In experiments on undoped HfSiO4 (amorphous), the band gap is 6.0 eV. When tungsten on the silicon site (W_Si) in HfSiO4 (I41/amd, no. 141) (1 in 8) is calculated with HISS, the theoretical largest energy gap near the Fermi level is 3.567 eV, the theoretical ε(lowest unoccupied) − ε(highest occupied) is 3.050 eV, the total spin moment ms of the cell is 2 μB and the largest single-site spin moment (m_max) is 0.893 μB. When strontium on the rubidium site (Sr_Rb) in PtRb2H6 (Fm-3m, no. 225) (1 in 16) is calculated with DSH (remark: doubtful: the k-mesh, or the interpolation on it, may be too coarse), the theoretical largest energy gap near the Fermi level is 5.113 eV. Experiment gives GaTe (P63/mmc) a smallest direct gap of 1.45 eV (film, optical transmission). When hexagonal GaTe is calculated with PBEsol+D3(BJ), the theoretical largest energy gap near the Fermi level is 0.210 eV and the theoretical ε(lowest unoccupied) − ε(highest occupied) is 0.210 eV. As measured, ZnO2 (Pa-3) has a band gap of 4.6 eV (nanostructure, optical absorption). We ran r2SCAN on magnesium on the zinc site (Mg_Zn) in cubic ZnO2 (12.5% Mg) and found that its theoretical largest energy gap near the Fermi level is 3.008 eV and its theoretical ε(lowest unoccupied) − ε(highest occupied) is 3.008 eV.